DFT results

| Formula | Space group | System | Method | Remark | Highest Γ-point phonon frequency [cm-1] | observed |
|---|---|---|---|---|---|---|
| Heusler Co₂MnGa | Fm3̄m, #225 | +4.5% uniaxial strain along [111], other dimensions held | r2SCAN | without LO-TO splitting | 270 | Co2MnGa (Fm-3m): highest zone-centre phonon 260 cm⁻¹ (film, room-temperature infrared reflectance and transmittance) |
| ZnGa2SnN4 | Pmm2 | - | r2SCAN | without LO-TO splitting | 693 | - |
| monoclinic CsRbPb₂STe₂ | Cm, #8 | +5.4% shear strain between [001] and [010] | PBEsol | without LO-TO splitting | 234 | - |
| ScPdCuGe2 | I-4m2 | - | HSE03 | without LO-TO splitting | 303 | - |
| monoclinic W₂OF₈ | C2/m, #12 | +3.6% biaxial strain in the (001) plane, other dimensions held | r2SCAN+rVV10 | without LO-TO splitting | 851 | - |
| orthorhombic AuInSb₂ | Pmm2, #25 | - | PBEsol | without LO-TO splitting | 111 | - |
| tetragonal SrYAl₄ | I4̄m2, #119 | - | PBEsol | without LO-TO splitting | 402 | - |
| tetragonal ordered In₀.₂Al₀.₈Sb | I4̄, #82 | - | PET-OMAD-S (machine-learned potential) | without LO-TO splitting | 307 | - |
| rhombohedral Ti₂Au₂C | R3̄m, #166 | - | PBEsol | without LO-TO splitting | 677 | - |
| tetragonal YRu₂GaSi | I4mm, #107 | - | PBEsol | without LO-TO splitting | 408 | - |
| LaAg | Cmcm | - | r2SCAN | without LO-TO splitting | 111 | - |
| omega-titanium | - | +1.2% uniaxial strain along [1-100] | r2SCAN | without LO-TO splitting | 234 | - |
| tetragonal MgLuNS | P4/mmm, #123 | on the lattice of MgScNS | r2SCAN | without LO-TO splitting | 463 | - |
| hexagonal Ba₃As₂Sb | P6̄2m, #189 | - | PET-OMAD-S+D3(BJ) (machine-learned potential) | without LO-TO splitting | 198 | - |
| tetragonal CaCuCN | P4/nmm, #129 | - | PBEsol | without LO-TO splitting | 1352 | - |
| NaCl-type strontia | - | - | N12 | without LO-TO splitting | 201 | highest zone-centre phonon 224 cm⁻¹ |
| SbTe | I4/mmm | - | HSEsol | without LO-TO splitting | 144 | - |
| monoclinic AsSeCl | C2/m, #12 | - | HSE06+D3(BJ) | without LO-TO splitting | 289 | - |
| tetragonal In₄BAs₅ | I4̄, #82 | - | MACE-MPA-0 (machine-learned potential) | without LO-TO splitting | 393 | - |
| hexagonal CsKPdGe₂ | P6̄m2, #187 | - | HSE06 | without LO-TO splitting | 399 | - |
| cubic lithium cesium sulfate | F4̄3m, #216 | - | AM05 | without LO-TO splitting | 1083 | - |
| Ni3ZnC | Pm-3m | +0.8% biaxial strain in the (001) plane | CHGNet 0.3.0 (machine-learned potential) | without LO-TO splitting | 425 | - |
| thortveitite-type indium germanate | C2/m, #12 | +1.5% biaxial strain in the (001) plane | r2SCAN | without LO-TO splitting | 1007 | - |
| tetragonal CaPdNiP₂ | I4̄m2, #119 | - | PET-OMat-S (machine-learned potential) | without LO-TO splitting | 380 | - |
| Cu2CdPbS2Te2 | Fmm2 | at 2 GPa | r2SCAN | without LO-TO splitting | 270 | - |
| monoclinic Co₂NiGe₃ | C2/m, #12 | - | PBEsol | without LO-TO splitting | 299 | - |
| Cu2SbAsS8 | C2 | - | r2SCAN+D3(BJ) | without LO-TO splitting | 459 | - |
| trigonal Cd₂Al₂S₂Se₃ | P3̄m1, #164 | on the lattice of Mg2Al2S2Se3 | LDA | without LO-TO splitting | 573 | - |
| trigonal ordered Nb₀.₅Ta₀.₅Al₅ | P312, #149 | - | PBEsol | without LO-TO splitting | 375 | - |
| orthorhombic Ca₂PF | Pmmn, #59 | - | HSE06 | without LO-TO splitting | 335 | - |
| monoclinic MoSSe | Cm, #8 | +1.5% biaxial strain in the (100) plane | GFN1-xTB (tight binding) | doubtful: it relaxed to a cell whose proportions differ from the given one's by over 8%; without LO-TO splitting | 362 | MoSSe (Janus 2H-type monolayer, P3m1): highest zone-centre phonon 441 cm⁻¹ (monolayer, 298 K, Raman) |
| zinc-blende CdTe | F-43m | +4.5% shear strain between [001] and [110] | LDA | without LO-TO splitting | 154 | unstrained CdTe (F-43m): highest zone-centre phonon 141 cm⁻¹ (Raman scattering) |